Simulation summary

[rev-vdW-DF2] Ge3C2 in No. 44: near-Fermi-level density of states (DOS, window half-width ≈ 0.2 eV) = 0.157 states/eV per atom
[DFT (PBEsol)] ordered Zr0.5Ti0.5N in No. 187, -0.75% biaxial strain in the (0001) plane: near-Fermi-level density of states (DOS, window half-width ≈ 0.2 eV) = 0.282 states/eV per atom, strain energy = 2.486 meV per atom, direction-averaged in-plane stress σip (positive for tension) = -4.614 GPa
[DFT (PBE)] Nb3Mo3PtAl in No. 146: near-Fermi-level density of states (DOS, window half-width ≈ 0.2 eV) = 1.231 states/eV per atom
[GFN1-xTB (tight binding)] SnSi3C2Ge2 in No. 25, +1.6% biaxial strain in the (001) plane: near-Fermi-level density of states (DOS, window half-width ≈ 0.2 eV) = 0.169 states/eV per atom, strain energy = 4.034 meV per atom, direction-averaged in-plane stress σip (positive for tension) = 2.289 GPa
[DFT (PBEsol)] Zn3SeTe2 in I4/mmm: near-Fermi-level density of states (DOS, window half-width ≈ 0.2 eV) = 0.406 states/eV per atom
[rSCAN] ZrTa3Si4 in Pmm2: near-Fermi-level density of states (DOS, window half-width ≈ 0.2 eV) = 0.395 states/eV per atom
[MS2] D022 NbAl3 in No. 139, +1.5% biaxial strain in the (001) plane: near-Fermi-level density of states (DOS, window half-width ≈ 0.2 eV) = 0.123 states/eV per atom, strain energy = 7.263 meV per atom, direction-averaged in-plane stress σip (positive for tension) = 4.752 GPa
[DFT (PBE)] TiNbGe2 in Cmmm, -1.5% biaxial strain in the (001) plane, other dimensions held: near-Fermi-level density of states (DOS, window half-width ≈ 0.2 eV) = 0.538 states/eV per atom, ⟨vF⟩ = 4.173 10⁵ m/s, strain energy = 6.765 meV per atom, direction-averaged in-plane stress σip (positive for tension) = -4.405 GPa
[DFT (PBE)] Mn2AlB2 MAB phase in Cmmm: near-Fermi-level density of states (DOS, window half-width ≈ 0.2 eV) = 0.504 states/eV per atom, spin polarization around the Fermi energy = 32.36 %, largest local spin magnetic moment μ_spin = 0.404 μB; vs expt.: ordered moment 0.71 μB (for Mn, 1.6 K, neutron powder diffraction)
[DFT (PBE)] HfVSi4 in No. 38: near-Fermi-level density of states (DOS, window half-width ≈ 0.2 eV) = 0.602 states/eV per atom
[DFT (PBE)] TiMo3Ru4 in No. 65: near-Fermi-level density of states (DOS, window half-width ≈ 0.2 eV) = 0.630 states/eV per atom
[DFT (PBEsol)] Si5Ge2Sn3 in R3m, -3% biaxial strain in the (0001) plane (remark: doubtful): near-Fermi-level density of states (DOS, window half-width ≈ 0.2 eV) = 0.239 states/eV per atom, strain energy = 18.80 meV per atom
[WC] Ba2Cu2CS in P-6m2: near-Fermi-level density of states (DOS, window half-width ≈ 0.2 eV) = 0.231 states/eV per atom
[r2SCAN meta-GGA] ZrTi2N3 in P-3m1: near-Fermi-level density of states (DOS, window half-width ≈ 0.2 eV) = 0.362 states/eV per atom
[r2SCAN meta-GGA] AgCuSnBi in No. 156: near-Fermi-level density of states (DOS, window half-width ≈ 0.2 eV) = 0.360 states/eV per atom, ⟨vF⟩ = 8.972 10⁵ m/s
[DFT (PBEsol)] ordered Zr0.5Ti0.5Si2 in No. 38: near-Fermi-level density of states (DOS, window half-width ≈ 0.2 eV) = 0.232 states/eV per atom
[DFT-LDA] Re2SSe2Te in P3m1: near-Fermi-level density of states (DOS, window half-width ≈ 0.2 eV) = 0.793 states/eV per atom
[DFT (PBE)] ZrNiGe2Si2 in No. 22: near-Fermi-level density of states (DOS, window half-width ≈ 0.2 eV) = 0.585 states/eV per atom
[rSCAN] Ti4O5 in I4/m: near-Fermi-level density of states (DOS, window half-width ≈ 0.2 eV) = 0.435 states/eV per atom
[r2SCAN meta-GGA] ZrSi in No. 194, -1.6% biaxial strain in the (0001) plane (remark: doubtful: the k-mesh, or the interpolation on it, may be too coarse): near-Fermi-level density of states (DOS, window half-width ≈ 0.2 eV) = 0.329 states/eV per atom, ⟨vF⟩ = 4.627 10⁵ m/s
[r2SCAN+SOC] VW3 in No. 65, +2.4% biaxial strain in the (010) plane, other dimensions held: near-Fermi-level density of states (DOS, window half-width ≈ 0.2 eV) = 0.490 states/eV per atom, ⟨vF⟩ = 5.150 10⁵ m/s, strain energy = 33.12 meV per atom, direction-averaged in-plane stress σip (positive for tension) = 13.72 GPa
[PW91] HfSe2 in Fm-3m (remark: doubtful): near-Fermi-level density of states (DOS, window half-width ≈ 0.2 eV) = 0.291 states/eV per atom, ⟨vF⟩ = 5.563 10⁵ m/s
[DFT-LDA] AgCuSn in No. 156: near-Fermi-level density of states (DOS, window half-width ≈ 0.2 eV) = 0.323 states/eV per atom
[DFT (PBEsol)] VNbSi2 in Pmmm, on the lattice of ZrNbSi2: near-Fermi-level density of states (DOS, window half-width ≈ 0.2 eV) = 0.769 states/eV per atom, ⟨vF⟩ = 4.629 10⁵ m/s
[PBE+D3(BJ)] Hf2TiSe6 in No. 148, -1.2% uniaxial strain along [11-20] (remark: doubtful): near-Fermi-level density of states (DOS, window half-width ≈ 0.2 eV) = 0.148 states/eV per atom
[DFT (PBEsol)] Fe6GaSn in P-6m2, no spin: near-Fermi-level density of states (DOS, window half-width ≈ 0.2 eV) = 2.558 states/eV per atom, energy difference E − E(FM start) = 337.4 meV per Fe atom
[SCAN] Sr2MoMnO6 in No. 123 (remark: doubtful): near-Fermi-level density of states (DOS, window half-width ≈ 0.2 eV) = 0.160 states/eV per atom, spin polarization around the Fermi energy = -28.95 %, largest local spin magnetic moment μ_spin = 3.185 μB; vs expt.: Sr2MoMnO6 (P21/c): ordered moment 4.17 μB (for Mn, 1.8 K, neutron powder diffraction)
[DFT (PBEsol)] HfNbTi2Si4 in Pmmm, at 2.5 GPa: near-Fermi-level density of states (DOS, window half-width ≈ 0.2 eV) = 0.547 states/eV per atom
[DFT (PBE)] Ni3Sn2Sb2 in No. 12, +1% uniaxial strain along [001]: near-Fermi-level density of states (DOS, window half-width ≈ 0.2 eV) = 0.438 states/eV per atom, strain energy = 0.625 meV per atom, applied uniaxial stress (σ > 0 for tension) = 0.984 GPa
[DFT (PBEsol)] rock-salt NbC in No. 225: near-Fermi-level density of states (DOS, window half-width ≈ 0.2 eV) = 0.360 states/eV per atom, ⟨vF⟩ = 8.210 10⁵ m/s
[DFT-LDA] Si4C3Ge in No. 25, at 6 GPa: near-Fermi-level density of states (DOS, window half-width ≈ 0.2 eV) = 0.134 states/eV per atom
[DFT (PBE)] W7Co in No. 229: near-Fermi-level density of states (DOS, window half-width ≈ 0.2 eV) = 0.678 states/eV per atom, spin polarization around the Fermi energy = -10.60 %, largest local spin magnetic moment μ_spin = 1.392 μB